DFT results

Task: estimate the HSE06+D3 result for niobium(V) oxide (Nb2O5) in Pmmn.
Answer: cell volume per atom 13.7 Å3/atom
When Nb2O5 (C2/c) is measured, the volume is 11.91 Å³/atom (diffraction).